Calculated properties

1. Sc4S (R-3m), at 0.5 GPa: DFT-HSE06 lowest optical phonon at the zone centre (negative if imaginary) 85.83 cm⁻¹
2. V2Al3 (P-1): DFT-HSE06 volume 14 Å³/atom
3. SnSi5 (I-4m2): GFN1-xTB (tight binding) lowest optical phonon at the zone centre (negative if imaginary) 67.62 cm⁻¹
4. VSeBr (P2_1/m), P = 2 GPa: rVV10 (remark: doubtful: it relaxed to a cell whose proportions differ from the given one's by over 8%) calculated band gap 0.0 eV
5. α-copper indium diselenide: DFT-PBEsol shear modulus (Hill average) 22.49 GPa, Young's modulus (Hill average) 60.28 GPa, elastic constant C11 80.50 GPa, elastic constant C12 54.00 GPa, elastic constant C13 54.15 GPa, elastic constant C33 81.35 GPa; vs experimental value: shear modulus 21.81 GPa (polycrystal, 295 K, from pulse-echo speeds of sound), Young's modulus 68.8 GPa (chalcopyrite, ultrasound)
6. ScMo5 (Cmmm): PET-MAD-S 1.6 (machine-learned potential) bulk modulus 179 GPa
7. Ca2HfNbSb4 (P2/m): DFT-PBEsol density of states within about 0.2 eV of the Fermi level 0.550 states/eV per atom, shear modulus (Hill average) 31.03 GPa, Young's modulus (Hill average) 80.19 GPa, Poisson's ratio (Hill average) 0.292, longitudinal speed of sound in a polycrystal 3.974 km/s, transverse speed of sound in a polycrystal 2.153 km/s
8. BaTiMnSb2O (Pmmm): DFT-r2SCAN (remark: without LO-TO splitting) top optical phonon 371 cm-1
9. Tl3SeCl (C2/m): DFT-r2SCAN hole mass (harmonic mean over directions) 0.426 m_e
10. CoCuAl (P4/nmm): DFT-PBEsol energy of formation -0.2 eV/atom
11. ordered In0.75Al0.25P (I-42m), under biaxial strain of -2.4% in the (100) plane, other dimensions fixed: DFT-PBEsol lowest optical phonon at the zone centre (negative if imaginary) 64.68 cm⁻¹, mean electronic relative permittivity 9.945, long-wavelength refractive index (mean over directions) 3.154
12. CsRbSi2H4 (P1): DFT-PBEsol highest zone-centre vibration of the computed cell 1876 cm⁻¹, energy of mixing from RbSiH2 and CsSiH2 in the C2 structure 0.328 meV/atom
13. Zr2Ru3PdSi3 (Amm2): MACE-MPA-0 (machine-learned potential) volume 15 Å³/atom
14. AuS2I (C2221): r2SCAN+D4 calculated band gap 0.9 eV
15. ordered Sn0.1Ge0.3Si0.6 (Imm2): BEEF-vdW (remark: doubtful: the gap is so narrow that the bands may be inverted) hole mass (harmonic mean over directions) 0.157 m_e
16. Ba3MgO4 (Pm-3m): DFT-r2SCAN energy of formation -2.5 eV/atom
17. BaSrCu2Si2 (P-3m1): DFT-r2SCAN resistivity from phonons at 300 K (in the basal plane) 19.75 μΩ cm, resistivity from phonons at 300 K (along c) 273.1 μΩ cm, electron-phonon coupling constant λ 0.464, electrons' mean free path at 300 K 4.937 nm
18. magnesium orthogermanate (I-42d): AM05 mean electron mass 0.36 m_e
19. CdPbTe2 (R-3m): PET-OMAD-S (machine-learned potential) (remark: without LO-TO splitting) top optical phonon 123 cm-1
20. CaLa2TiO6 (C2/m): DFT-PBEsol bulk modulus 141 GPa
21. TaAu (P4/nmm), +2.4% uniaxial strain along [100], other dimensions held: PET-OMAD-S (machine-learned potential) (remark: without LO-TO splitting) top optical phonon 167 cm-1
22. Eu4PtPd (C2/m): DFT-PBEsol longitudinal speed of sound in a polycrystal 2.099 km/s, transverse speed of sound in a polycrystal 1.084 km/s, elastic Debye temperature 113.8 K
23. MnInGaTe4 (I-4), cell parameters taken from MgInGaTe4: TASK calculated band gap 1.3 eV
24. BaHgPH (P4/nmm): DFT-HSE06 (remark: doubtful: the gap is so narrow that the bands may be inverted) hole mass (harmonic mean over directions) 0.449 m_e